{"formula": "InNbO4", "sg": "P2/c", "xc": "HSE06", "calculated minimum direct band gap [eV]": 4.941}
{"formula": "SnHf2SiO8", "sg": "P2/m", "xc": "r2SCAN", "calculated minimum direct band gap [eV]": 2.955}
{"formula": "2H-stannic sulfide", "case": "+1.5% shear strain between [0001] and [11-20]", "xc": "sX-LDA", "calculated minimum direct band gap [eV]": 2.445, "strain energy [meV per atom]": 0.163, "shear stress [GPa]": 0.129, "experimental value": "unstrained SnS2 (CdI2 type, P-3m1): smallest direct gap 2.88 eV (single crystal, forbidden direct transitions, optical absorption)"}
{"formula": "SbTlF6", "sg": "R-3", "xc": "TPSSh", "remark": "doubtful: it relaxed to a cell whose proportions differ from the given one's by over 8%", "calculated minimum direct band gap [eV]": 5.223}
{"formula": "CdHg2ZnTeS3", "sg": "Amm2", "case": "+2.25% shear strain between [010] and [001]", "xc": "B1WC", "calculated minimum direct band gap [eV]": 0.863}
{"formula": "CaGeF4", "sg": "Amm2", "xc": "HISS", "calculated minimum direct band gap [eV]": 6.727}
{"formula": "1T-hafnium(IV) selenide", "sg": "P-3m1", "case": "+5.4% shear strain between [1-100] and [11-20]", "xc": "r2SCAN+rVV10", "calculated minimum direct band gap [eV]": 1.374, "experimental value": "unstrained HfSe2 (1T, P-3m1): smallest direct gap 2.02 eV (reflectivity)"}
{"formula": "MgZn2S2Te", "sg": "P3m1", "xc": "HSE06", "calculated minimum direct band gap [eV]": 1.501}
{"formula": "carbon dioxide", "sg": "C2", "case": "-3% biaxial strain in the (001) plane", "xc": "HSE06", "calculated minimum direct band gap [eV]": 10.29}
{"formula": "KGaSnS4", "sg": "I-4", "xc": "CAM-B3LYP", "calculated minimum direct band gap [eV]": 6.216, "experimental value": "KGaSnS4 (cubic, Pa-3): band gap 2.1 eV"}
{"formula": "Ge7Si3", "sg": "R3m", "xc": "optB86b-vdW", "calculated minimum direct band gap [eV]": 0.344}
{"formula": "Ba2AuO2Cl", "sg": "R-3m", "case": "-1% biaxial strain in the (11-20) plane", "xc": "N12", "calculated minimum direct band gap [eV]": 2.499}
{"formula": "NaCuC2", "sg": "P4/mmm", "xc": "SG4", "calculated minimum direct band gap [eV]": 1.001}
{"formula": "HgTe", "sg": "P3221", "case": "+2.4% shear strain between [11-20] and [0001]", "xc": "HSE06", "calculated minimum direct band gap [eV]": 1.443, "strain energy [meV per atom]": 0.878, "shear stress [GPa]": 0.317, "experimental value": "unstrained HgTe (F-43m): band gap 0 eV (a semimetal, at an unstated temperature)"}
{"formula": "BeCN2", "sg": "I-4m2", "case": "at 2.5 GPa", "xc": "HSE06", "calculated minimum direct band gap [eV]": 5.515}
{"formula": "Li2Tl2STe3", "sg": "C2", "case": "+1% biaxial strain in the (001) plane", "xc": "evGW@r2SCAN", "calculated minimum direct band gap [eV]": 1.642}
{"formula": "Ga2Al2P3Sb", "sg": "C2", "case": "on the lattice of Ga2Al2As3Sb", "xc": "PBEsol", "calculated minimum direct band gap [eV]": 0.908}
{"formula": "KAuSe", "sg": "Cmcm", "xc": "HSE12s", "calculated minimum direct band gap [eV]": 3.003}
{"formula": "Ga3Al2As3P2", "sg": "Cm", "case": "+1.5% shear strain between [001] and [010]", "xc": "evGW0@r2SCAN", "calculated minimum direct band gap [eV]": 2.088}
{"formula": "PbSn4Te5", "sg": "R-3m", "xc": "BLYP", "calculated minimum direct band gap [eV]": 0.501}
{"formula": "CdYAsSe", "sg": "R3m", "xc": "LDA", "calculated minimum direct band gap [eV]": 1.380}
{"formula": "Ga2S2Se", "sg": "Cc", "case": "-3% biaxial strain in the (001) plane", "xc": "HSE06", "calculated minimum direct band gap [eV]": 2.768, "strain energy [meV per atom]": 9.026, "average in-plane stress (σxx + σyy)/2 (tensile > 0) [GPa]": -2.258}
{"formula": "La4N2Te3", "sg": "C2/c", "case": "on the lattice of La4N2Se3", "xc": "HSE06", "calculated minimum direct band gap [eV]": 1.681}
{"formula": "2H-YCuO2", "sg": "P6_3/mmc", "case": "+3.6% shear strain between [11-20] and [1-100]", "xc": "WC", "calculated minimum direct band gap [eV]": 2.694}